Calculated properties

Hg₂Zn₃S₂Se₃ [R3m] by DFT-PBEsol → formation energy -0.47 eV atom⁻¹
Cu₂CoF₄ [P4₁22] by PBE+U → formation energy -1.63 eV atom⁻¹
KZn2 [Fd-3m] by TPSS → formation energy 0.22 eV atom⁻¹
CoNiGeSi [P4mm] by rSCAN (remark: doubtful: it includes the strain energy of another functional's geometry) → formation energy -0.18 eV atom⁻¹
GeBi₂Se₂Te₂ [Imm2] by DFT-r2SCAN → formation energy -0.15 eV atom⁻¹
CuBiO2 [P4mm] by PBE+D3(BJ) → formation energy -0.70 eV atom⁻¹
Cd4SSe3 [P3m1] by PET-MAD-S 1.6 (machine-learned potential) → formation energy -0.78 eV atom⁻¹
InGaAl2O6 [R3] by DFT (LDA) (remark: doubtful: it includes the strain energy of another functional's geometry) → formation energy -2.64 eV atom⁻¹
SiSeI₂ [C2/m] by DFT (LDA) (remark: doubtful: it includes the strain energy of another functional's geometry) → formation energy -0.21 eV atom⁻¹
Ba3CaSi8 [Cmmm] by SevenNet-l3i5 (machine-learned potential) → formation energy -0.32 eV atom⁻¹
Ca₂TiTaO₆ [P4/mmm] by MACE-MPA-0 (machine-learned potential) → formation energy -3.12 eV atom⁻¹
Ba₄MgZr₅O₁₅ [Cmmm] by MACE-MPA-0 (machine-learned potential) → formation energy -3.22 eV atom⁻¹
Sn4TaGe3 [P3m1] by rSCAN (remark: doubtful: it includes the strain energy of another functional's geometry) → formation energy 0.43 eV atom⁻¹
CaCdGe [P6̄2m] by DFT (LDA) (remark: doubtful: it includes the strain energy of another functional's geometry) → formation energy -0.55 eV atom⁻¹
LaBiIn₂O₆ [R32] by DFT-r2SCAN (remark: doubtful: it includes the strain energy of another functional's geometry) → formation energy -2.14 eV atom⁻¹
AgSrAs [P4₂/mmc] by DFT-r2SCAN (remark: doubtful: it includes the strain energy of another functional's geometry) → formation energy -0.69 eV atom⁻¹
K₂WF₄Cl₂ [P4/mmm] by DFT-PBE → formation energy -1.77 eV atom⁻¹
Sr₂BiNbO₆ [P4/mmm] by MS2 (remark: doubtful: it includes the strain energy of another functional's geometry) → formation energy -2.36 eV atom⁻¹
Ba₃SnTi₂O₉ [P4/mmm] by LAK (remark: doubtful: it includes the strain energy of another functional's geometry) → formation energy -3.12 eV atom⁻¹
Ba2ZrTiO6 [Fm-3m] by DFT-PBEsol → formation energy -3.43 eV atom⁻¹
BaCaMoWO₈ [I4̄] by DFT-PBE (remark: doubtful: it includes the strain energy of another functional's geometry) → formation energy -2.59 eV atom⁻¹
ScInAl₂As₄ [I4/mmm] by DFT-PBEsol → formation energy -0.36 eV atom⁻¹
CaPbTi₂O₆ [P4/mmm] by DFT-PBE → formation energy -2.69 eV atom⁻¹
Fe₃BP [Cmcm] by DFT-PBE → formation energy -0.27 eV atom⁻¹
cubic perovskite barium zirconate by DFT-PBEsol → formation energy -3.38 eV atom⁻¹; vs experiment: formation enthalpy -1780 kJ/mol (298 K, Barin's thermochemical tables)
Pb₂ZnH₆ [I4/mmm] by rev-vdW-DF2 → formation energy 0.42 eV atom⁻¹
Sn₃MoSe₆Te₂ [Pm] by PET-OMat-S (machine-learned potential) (remark: doubtful: it includes the strain energy of another functional's geometry) → formation energy -0.20 eV atom⁻¹
In₆GaAlP₈ [Pm] by PET-OMAD-S (machine-learned potential) → formation energy -0.25 eV atom⁻¹
Sn₂SbS₂Cl₃ [Cmc2₁] by rev-vdW-DF2 → formation energy -0.77 eV atom⁻¹
La3NdCr4O12 [Pm] by PBE+U → formation energy -3.18 eV atom⁻¹
Ti₄Pt₃NiGe₄ [R3m] by optB88-vdW (remark: doubtful: it includes the strain energy of another functional's geometry) → formation energy -0.81 eV atom⁻¹
SnMo₃S₈ [P6̄m2] by DFT-PBE (remark: doubtful: it includes the strain energy of another functional's geometry) → formation energy -0.61 eV atom⁻¹